First-principles data

GGA-PBEsol gives Ru8Cu (I4/mmm, tetragonal) a density of states within about 0.2 eV of the Fermi energy of 0.869 states/eV per atom, an arithmetic mean of the Voigt and Reuss shear moduli of 179.3 GPa, a Young's modulus E in the Hill approximation of 451.0 GPa, an elastic stiffness constant C11 of 557.5 GPa, an elastic stiffness constant C12 of 152.9 GPa and an elastic stiffness constant C13 of 219.2 GPa.
r²SCAN predicts that Ga5AlAs4Sb2 (P3m1, trigonal) (under biaxial strain of -1.2% in the (0001) plane) has an out-of-plane strain normal to (0001) of 0.429 %.
PET-OMat-S (machine-learned potential) gives zinc orthotitanate (P4322, tetragonal) (under biaxial strain of -0.75% in the (001) plane) an average volume per atom of 11.2 Å³ per atom. When unstrained Zn2TiO4 (P4322) is measured, the volume is 10.81 Å³/atom (diffraction).
SevenNet-0 (machine-learned potential) gives Mn2IrRh2PtAl2 (P-4m2) an elastic stiffness constant C44 of 50.83 GPa, a VRH Poisson's ratio of 0.453, a polycrystalline P-wave velocity of 4.584 km/s, a transverse acoustic velocity vT in polycrystalline form of 1.345 km/s and a Debye temperature derived from elastic moduli of 188.8 K.